crystal  symmetry  system  theory  remark  result  experiment
Ir2GaGe  P2_1/c  (2,2) superlattice  PBEsol  -  mean atomic volume 14.8 Å³/atom  -
ordered Hf0.5Ti0.5I2.5Br0.5  Cm  (1,1) superlattice  r2SCAN+D3(BJ)  doubtful: it includes the strain energy of another functional's geometry  ΔHf -1.36 eV per atom  -
ordered Mg0.5Cd0.5Te0.5Se0.5  P4/mmm  (3,3) superlattice  r2SCAN  -  computed E_gap 0.00 eV  -
Zr2Mn2Co2SnPb  Pmn2_1  (2,2) superlattice  PBEsol  -  density of states within about 0.4 eV of the Fermi energy 1.086 states/eV per atom; spin polarisation in the vicinity of the Fermi level -17.46 %; maximum site-projected spin moment 2.543 μ_B  -
HgCu2SbS4  I-42m  -  MS2  doubtful: the average over energy may be far from the value at the Fermi level itself, and can even change the other way  density of states within about 0.4 eV of the Fermi energy 0.308 states/eV per atom  -
Y3PAs2  I4/mmm  -  PET-OMAD-S (machine-learned potential)  -  shear modulus (VRH average) 50.43 GPa; modulus of elasticity (Hill average) 125.8 GPa; c11 146.7 GPa; c12 76.49 GPa; c13 25.36 GPa; c33 199.5 GPa  -
YSeS  Pmmm  (1,1) superlattice  revTPSS  -  median photon energy of the optical transitions 4.872 eV  -
Cs2LaReN4  I-4  -  r2SCAN  -  mean atomic volume 23.3 Å³/atom  -
RhLiZnGa  P-1  (2,2) superlattice  r2SCAN  -  ρ 7.367 g/cm³; average nearest-neighbor distance ⟨dNN⟩ 2.470 Å; cell parameter a 4.955 Å; cell length b 5.315 Å; unit-cell edge length c 8.441 Å; average distance between Zn and its 11 nearest neighbours 2.685 Å  -
Ta2NiRh  Pmm2  1 + 1 superlattice  r2SCAN  -  ρ 14.49 g/cm³; average nearest-neighbor distance ⟨dNN⟩ 2.681 Å; cell parameter a 2.784 Å; cell length b 4.529 Å; unit-cell edge length c 4.756 Å; average distance between Rh and its 12 nearest neighbours 2.765 Å  -
rocksalt indium(III) arsenide  -  -  TPSS  -  mean atomic volume 23.3 Å³/atom  InAs (F-43m): volume = 27.79 Å³/atom (diffraction)
Ni2TeSe3S3  P31m  (1,1) superlattice  LDA  -  density of states within about 0.4 eV of the Fermi energy 0.545 states/eV per atom  -
MoRuSi  Pnma  -  r2SCAN  -  cell parameter a 6.235 Å; cell length b 3.765 Å; unit-cell edge length c 7.123 Å; ρ 8.943 g/cm³; average nearest-neighbor distance ⟨dNN⟩ 2.443 Å; average distance between Ru and its 4 nearest neighbours 2.372 Å  -
TiGeO4  Cmmm  (1,1) superlattice  r2SCAN  -  mean atomic volume 9.9 Å³/atom  -
MnCo2  Fmmm  -  LDA  -  net spin moment 1.62 μ_B/atom  -
Ba2MgCu3Sb4  P-4m2  -  PET-OMAD-S (machine-learned potential)  -  mean atomic volume 24.0 Å³/atom  -